First-principles data

compound  symmetry  observed  method  atomic volume [A^3/atom]
zinc telluride  -  volume = 28.08 Å³/atom (diffraction)  GGA-PBEsol  28
CaMgHfGe₂  Cmmm, no. 65  -  PET-OMat-S (machine-learned potential)  21
Th₂CoAu₃  P6̄m2, no. 187  -  PET-OMat-S (machine-learned potential)  22
YInSc₂N₄  Pmm2, no. 25  -  PET-MAD-S 1.6 (machine-learned potential)  13
ScSbSe₂Te  R3m, no. 160  -  MACE-MPA-0+D3(BJ) (machine-learned potential)  26
CsKAg2TiTe4  Pma2  -  GGA-PBEsol  33
HfMoN₂  P6̄m2, no. 187  -  GGA-PBEsol  12
RuCoSi2  P21  -  SevenNet-l3i5 (machine-learned potential)  12
Cd₂P₃  C2/m, no. 12  -  GGA-PBEsol  21
Mg₃CdO₄  Pm3̄m, no. 221  -  GGA-PBE  11
In3GaPSb3  Amm2  -  r²SCAN  31
In₃AlSb₄  Cm, no. 8  -  SevenNet-l3i5+D3(BJ) (machine-learned potential)  33
NbSiC₂  P6₃mc, no. 186  -  PET-OMAD-S (machine-learned potential)  12
hafnium dioxide  P4₂/nmc, no. 137  HfO2 (P21/c): volume = 11.53 Å³/atom (diffraction)  PET-OMAD-S+D3(BJ) (machine-learned potential)  11
HfZrSe₄  R3̄m, no. 166  -  PET-OMat-S (machine-learned potential)  22
tantalum monophosphide  P6̄m2, no. 187  -  GGA-PBEsol  15